DFT results

Formula; Symmetry; Case; Functional; Remark; Result; lab value
yttrium silver telluride (YAg₃Te₃); R3̄; -; full matrix elements in PBEsol, on HSE06's bands; not converged; electron mobility from full matrix elements 200 cm²/(V s); -
rhodium iridium sulfide (RhIrS₃); R3̄; (101̄4)-oriented surface; r2SCAN+rVV10; -; surface energy 1.55 J/m2; -
zinc tin oxide (ZnSn₂O₃); Cmc2₁; -; DFT-HSE06; -; formation energy -1.29 eV/atom; -
orthorhombic magnesium silicon nitride; -; -; DFT-r2SCAN; without LO-TO splitting; highest zone-center phonon 969 cm-1; highest zone-centre phonon = 1026 cm⁻¹ (wurtzite-derived orthorhombic, powder, Raman)
Gd₃Si₃B; Imm2; -; DFT-r2SCAN; -; bulk modulus 99 GPa; -
zinc beryllium oxide (ZnBe₁₅O₁₆); P3m1; temperature: 300; DFT-r2SCAN; -; lattice thermal conductivity along c at 300 K by the Boltzmann equation in r2SCAN 47.15 W/(m K); -
magnesium cadmium telluride (Mg₂CdTe₃); P4₂/mmc; -; Meep, on r2SCAN with the gap of HSE06; -; "wire-grid extinction ratio at 248 nm 38.4 dB; wire-grid transmittance at 248 nm 43 %"; -
sodium palladium selenide (NaPd₂Se₃); P3̄m1; -; DFT-HSE06; -; calculated least direct gap 1.11 eV; -
VMn2Fe; Fm-3m; (100) surface; DFT-r2SCAN; -; surface energy 1.88 J/m2; -
AlBe₄AsSe₄; I4̄; -; DFT-r2SCAN; -; "shear modulus 51 GPa; Young's modulus 124 GPa"; -
lanthanum ruthenium nitride (La₂RuN₃); Immm; (013)-oriented surface; r2SCAN+rVV10; -; work function 3.61 eV; -
epsilon-Ag3Sn; Pmmn; -; the Boltzmann equation for a metal (r2SCAN, scaled by Ziman's formula, with PBEsol's spin-orbit correction); -; phonon-limited resistivity at 77 K by Ziman's formula in r2SCAN, with any correction for spin-orbit coupling 2.14 μΩ cm; -
WBaNF₅; P2₁; -; DFT-HSE06; -; "electronic permittivity 2.47; lowest optical vibration at Γ 37 cm⁻¹; highest vibration at Γ, with the longitudinal shift 1114 cm⁻¹"; -
monoclinic Y₄Al₂O₉; -; -; r2SCAN0; -; magnetic moment 0.00 μB/atom; -
Al₂MgSiP₄; I4̄; -; r2SCAN+rVV10; -; volume 20.6 Å³/atom; -
platinum silicide (Pt₃Si₂); R3̄c; -; DFT-r2SCAN; -; formation energy -0.49 eV/atom; -